When Lu2ZnGeO6 (P21/c) is calculated with HSE06, the calculated Eg is 5.29 eV.
When MnGeP2 (I-42d) is calculated with HSE06+D3, the calculated Eg is 1.92 eV.
When potassium sodium bismuth fluoride (KNa2BiF6) (Pmn2_1, #31) is calculated with an optimally tuned hybrid with spin-orbit coupling, the calculated Eg is 7.32 eV.
We ran HSE06 on mercury zinc fluoride (HgZn2F6) (Pnnm, #58) and found that its calculated Eg is 3.88 eV.
When MnCN2 (Fdd2) is calculated with r²SCAN, the calculated Eg is 2.42 eV. Experiment gives MnCN2 (R-3m) a band gap of 3.4 eV (powder, 295 K, N K-edge X-ray emission and absorption).
When potassium nickel oxide (K2NiO3) (Imma, #74) is calculated with r²SCAN+U, the calculated Eg is 1.89 eV.
When Sn3(P2S6)S (R3) is calculated with r²SCAN+rVV10, the calculated Eg is 1.60 eV.
We ran r²SCAN on TlNO2 (Amm2, #38) and found that its calculated Eg is 1.28 eV.
When beta-GaSe (P6_3/mmc, #194) is calculated with GW (G0W0@r²SCAN), the calculated Eg is 2.21 eV. In the lab, GaSe (P63/mmc) shows a band gap of 2.0 eV.
We ran r²SCAN on potassium copper niobium sulfide (KCuNb2S4) (R3m, #160) and found that its calculated Eg is 0.26 eV.
We ran HSEsol on CsSnBrCl2 (P4/mbm, #127) and found that its calculated Eg is 1.03 eV. As measured, CsSnBrCl2 (alloy, Pm-3m) has a band gap of 2.42 eV (diffuse reflectance).
When magnesium aluminum selenide (Mg2Al2Se5) (P2_1, #4) is calculated with HSE06, the calculated Eg is 3.64 eV.
When Lu2O(SeO3)2 (P4_2/ncm, #138) is calculated with HSE06, the calculated Eg is 4.62 eV.
When rubidium tantalum fluoride (RbTaF6) (F-43m, #216) is calculated with PBE, the calculated Eg is 6.53 eV.
When the Sc-Zn-Ga compound Sc4ZnGa (P-6m2, #187) is calculated with r²SCAN, the calculated Eg is 0.00 eV.
When Li2SiAs2 (P212121) is calculated with r²SCAN+rVV10, the calculated Eg is 1.70 eV.
When sodium gadolinium fluoride (NaGd2F7) (Immm, #71) is calculated with PBE, the calculated Eg is 4.21 eV.
We ran HSE06 on Ba2Mn2As2O (C2/m, #12) and found that its calculated Eg is 1.62 eV.
We ran HSE06 on zinc indium sulfide (Zn3In2S6) (P3m1, #156) and found that its calculated Eg is 0.80 eV. Experiment gives it an optical gap of 2.74 eV (extrapolated as for an indirect gap, at room temperature, by diffuse reflectance, on a powder).
We ran PBE on PrHg (Pm-3m) (remark: 4f levels left out) and found that its calculated Eg is 0.00 eV.
When WOCl4 (I4, #79) is calculated with HSE06, the calculated Eg is 2.90 eV.
When rubidium gallium hydride (RbGaH2) (Pnma, #62) is calculated with HSE06, the calculated Eg is 1.85 eV.
We ran PBE on Hg2SiTe4 (I41/a) and found that its calculated Eg is 1.82 eV.
When cesium potassium tantalum sulfide (CsKTa2S6) (P3m1, #156) is calculated with HSE06, the calculated Eg is 0.89 eV.
When potassium barium scandium telluride (KBa2ScTe4) (Cmmm, #65) is calculated with HSE06, the calculated Eg is 1.93 eV.
When cerium magnesium nitride (CeMgN2) (R-3m, #166) is calculated with r²SCAN, the calculated Eg is 1.18 eV.
We ran r²SCAN on calcium iron germanide (CaFe2Ge2) (C2/m, #12) and found that its calculated Eg is 0.00 eV.
When barium rhodium antimonide (BaRh2Sb) (P6_3/mmc, #194) is calculated with r²SCAN+rVV10, the calculated Eg is 0.00 eV.
We ran r²SCAN+rVV10 on UNTe (P4/nmm, #129) and found that its calculated Eg is 0.00 eV.
We ran HSE06 on TaNI2 (Imm2, #44) and found that its calculated Eg is 0.79 eV.
We ran r²SCAN on barium cobalt iron oxide (Ba3CoFe2O9) (R-3m, #166) and found that its calculated Eg is 0.00 eV.
We ran HSE06 on HfMoO4(SeO3) (P3, #143) and found that its calculated Eg is 5.35 eV.